## SrIr4Si3 [P4/mmm]
r2SCAN results
formation energy: -0.80 eV/atom

## ordered VW0.5Mo0.5 [F-43m]
r2SCAN results
shear modulus: 64 GPa
Young's modulus: 176 GPa

## Bi2NiO6 [P42/mnm], start: HSE06
G₀W₀@HSE06 results
band gap by G0W0 from HSE06: 0.67 eV
least direct gap within one spin by G0W0 from HSE06: 0.7 eV
splitting of the conduction edge between the spins by G0W0 from HSE06: 0.00 eV
splitting of the valence edge between the spins by G0W0 from HSE06: 0.00 eV

## Fe2TiGa [Fm-3m]
r2SCAN results
formation energy: -0.19 eV/atom

## NbNi [Cmcm], (111) surface, no spin
r2SCAN results
surface energy: 1.91 J/m2

## half-Heusler LiCaAs
the RPA on formation and cohesion (on r2SCAN's orbitals) results
remark: from grey As
formation energy by the RPA: -1.07 eV per atom

## α-Li3AlH6
r2SCAN results
bulk modulus: 37 GPa
lab value: bulk modulus 32 GPa (powder, synchrotron X-ray diffraction in a diamond anvil cell)

## L12 Mn3Ir
r2SCAN results
volume: 13.9 Å³/atom

## Fe3Co [P4/mmm]
r2SCAN results
largest atomic moment: 2.87 μB
magnetisation: 2.48 T
size of the spin polarisation at Fermi level: 18 %
lead of parallel spins over the best other order: 220 meV per magnetic atom
lab value: Fe3Co (phase not stated): saturation magnetisation 2.504 T (298 K)

## ordered WTe0.5S1.5 [P3m1]
HSE06 results
computed band gap: 0.81 eV

## ScIn3S6 [I4_1/amd]
r2SCAN+rVV10 results
bulk modulus: 60 GPa

## Pd13Ga2 [P-1]
r2SCAN results
density: 11.37 g/cm³
energy above competing phases: 24 meV/atom
cohesive energy: 4.18 eV/atom
states at Fermi level: 1.13 per eV per atom

## fluorite-type RaF2, (110)-oriented surface
r2SCAN results
surface energy: 0.41 J/m2

## Sc4Al2O9 [P2_1/c]
DD-r2SCANH results
excess of the least direct gap over the band gap by DD-r2SCANH: 0.02 eV

## Ba2MnO4 [I4/mmm], double counting: following, kelvin: 600
r2SCAN+DMFT at 600 K results
magnetic ions' share of the states at the poorer edge of the gap by DMFT, taken as 0 if there is no gap or a wide band sets it: 55 %

## BaPtO3 [P63mc]
HSE06 results
computed least direct gap: 3.79 eV
computed band gap with spin-orbit coupling: 3.57 eV

## Fe2Co3Al [P-3m1]
r2SCAN results
largest atomic moment: 3.00 μB
magnetisation: 1.71 T
size of the spin polarisation at Fermi level: 100 %
lead of parallel spins over the best other order: 142 meV per magnetic atom

## hexagonal antiperovskite Ba3SbN
r2SCAN results
volume: 33.4 Å³/atom

## TiNiAs [Pnma]
the RPA on formation and cohesion (on r2SCAN's orbitals) results
remark: from hcp Ti
formation energy by the RPA: -0.79 eV per atom

## Mn5Co3 [Im-3m]
r2SCAN results
shear modulus: 102 GPa
Young's modulus: 249 GPa

## cubic spinel ZnIn2O4, (100)-oriented surface
r2SCAN results
ionization potential: 6.00 eV

## Cs2SiP2 [Ibam]
r2SCAN results
formation energy: -0.62 eV/atom

## NiB2O4 [C2/c]
r2SCAN results
magnetic moment: 0.00 μB/atom

## SrIn2I8 [I422]
HSE06 results
computed least direct gap: 3.13 eV
computed band gap with spin-orbit coupling: 2.77 eV

## NiVO4 [C2/c]
r2SCAN+U results
density: 4.30 g/cm³
energy above competing phases: 122 meV/atom

## Ag2CdSiS4 [Pc]
r2SCAN results
density: 4.51 g/cm³
energy above competing phases: -16 meV/atom
cohesive energy: 3.49 eV/atom

## Fe2MnSi [Fm-3m]
r2SCAN results
volume: 10.8 Å³/atom
lab value: volume 10.92 Å³/atom (diffraction)

## PaCl5 [C2/c], (021)-oriented surface
r2SCAN+rVV10 results
surface energy: 0.14 J/m2

## ordered In0.5Ga0.5As0.5P0.5 [R3m]
AFQMC on cohesion (with the RPA's size correction) results
cohesive energy by AFQMC: 3.35 eV per atom
share of the cohesive energy that comes from correlation: 49 %

## BaSiO3 [P2_1/c]
r2SCAN results
density: 4.59 g/cm³
energy above competing phases: 25 meV/atom
cohesive energy: 6.26 eV/atom
lab value: BaSiO3 (orthorhombic, P212121): density 4.399 g/cm³ (298 K)

## ordered CdSe0.8S0.2 [P3m1]
r2SCAN+rVV10 results
density: 5.45 g/cm³
energy above competing phases: 5 meV/atom
cohesive energy: 2.79 eV/atom

## Fe2MnAl [I4/mmm]
r2SCAN results
density: 6.36 g/cm³
energy above competing phases: 86 meV/atom
cohesive energy: 4.14 eV/atom
states at Fermi level: 0.73 per eV per atom